According to PET-OMat-S (machine-learned potential), K5Cl4Br (space group R-3m) has a cell volume per atom of 33.5 Å³/atom.
According to PBE, CsLuSeTe (space group Pmm2, #25) has a formation energy per atom of -1.26 eV/atom.
At the HSE06@PBE level, monoclinic lanthanum orthotantalate shows a calculated E_g (direct) of 5.474 eV.
According to PBEsol, ilmenite sodium metabismuthate ([11-20]–[1-100] shear strain: +5.4%) (remark: doubtful) has a harmonic mean of the directional hole effective masses of 5.389 m₀.
According to r2SCAN, CuGaS2 (copper thiogallate) (space group P3m1, #156) (remark: doubtful: it includes the strain energy of another functional's geometry) has a formation energy per atom of -0.61 eV/atom.
According to AM05, Ru5Ir (space group R32, #155) has a mean density of states in a window of roughly ±0.2 eV centred on E_F of 0.839 states/eV per atom.
According to PBE, Na2CdSnO4 (space group P-6m2, #187) has a formation energy per atom of -1.34 eV/atom.
According to r2SCAN, MoNbN2 (space group P3m1, #156) (under 10 GPa pressure) has a mean density of states in a window of roughly ±0.4 eV centred on E_F of 0.377 states/eV per atom.
According to PET-MAD-S 1.6+D3(BJ) (machine-learned potential), ordered AlP0.5As0.5 (space group R3m, #160) (-1.5% uniaxial strain parallel to [0001]) has a cell volume per atom of 21.2 Å³/atom.
At the PBE level, Ho2Co2Si (space group Fdd2) shows a cell volume per atom of 17.6 Å³/atom.
At the PBE level, a sheet of GeSSe shows a mean NN distance of 2.495 angstrom, an out-of-plane distance between the outermost atoms of 2.907 angstrom, a lattice constant a of 3.541 angstrom and a mean Ge-site bond distance (CN = 6) of 2.509 angstrom.
At the PET-OMat-S (machine-learned potential) level, LuSmTe2 (space group R-3m, #166) shows a stiffness matrix element C44 of 49.50 GPa, a Poisson's ratio (Voigt–Reuss–Hill average) of 0.338, a v_L (polycrystal) of 3.318 km/s, a v_t (polycrystal) of 1.643 km/s and an elastic Debye temperature θ_D of 178.2 K.
At the LDA level, Al5N3P2 (space group R-3m, #166) shows a mass density of 3.690 g/cm3, a mean NN distance of 2.158 angstrom, a lattice constant a of 3.033 angstrom, a unit-cell edge length c of 40.48 angstrom and a mean radius of the first coordination shell around the aluminum site of 2.097 angstrom.
At the AM05 level, LuAuGe (space group P63mc) (-0.75% uniaxial strain along [11-20]) shows a calculated E_g of 0.00 eV.
According to PBE, LuGaYN3 (space group Imm2, #44) (under 6 GPa pressure) has a maximum first-shell Y–neighbour separation r_max of 2.399 angstrom and a (V − V_0)/V_0 of -3.299 %.
According to PBE, CuFe5Pt2 (space group Cmmm, #65) has a cell volume per atom of 13.0 Å³/atom.
Measurements on unstrained ZnO (wurtzite, P63mc) find a band gap of 3.37 eV (bulk). According to GLLB-SC, rock-salt ZnO (space group Fm-3m) (-0.8% biaxial strain in the (001) plane) has a calculated E_g of 2.21 eV.
According to r2SCAN, K2Fe2Nb4O13 (space group C2/m) has a magnetic moment per atom of 0.38 μB/atom.
According to PW91, NiSi2 (nickel disilicide) (space group Fm-3m, #225) has a mean density of states in a window of roughly ±0.2 eV centred on E_F of 0.302 states/eV per atom and a mean Fermi velocity ⟨v_F⟩ of 6.915 10⁵ m/s.
According to r2SCAN, L12 trinickel silicide (biaxial ε_∥ = +1.2%, (111) plane) (remark: doubtful) has a mean density of states in a window of roughly ±0.2 eV centred on E_F of 0.430 states/eV per atom.
In experiments on LiInS2 (Pna21), the volume is 22.43 Å³/atom (diffraction). According to LDA, LiInS2 (space group P3m1) has a cell volume per atom of 21.8 Å³/atom.
At the PBEsol level, Ge2SnN4 (space group Pm, #6) shows a CBM effective mass of 0.19 m₀.
According to r2SCAN, HfRu2IrO8 (space group Pmmm, #47) (remark: doubtful: it includes the strain energy of another functional's geometry) has a formation energy per atom of -1.72 eV/atom.
According to LDA, Zn3CO (space group R32, #155) (remark: doubtful: it includes the strain energy of another functional's geometry) has a formation energy per atom of -0.18 eV/atom.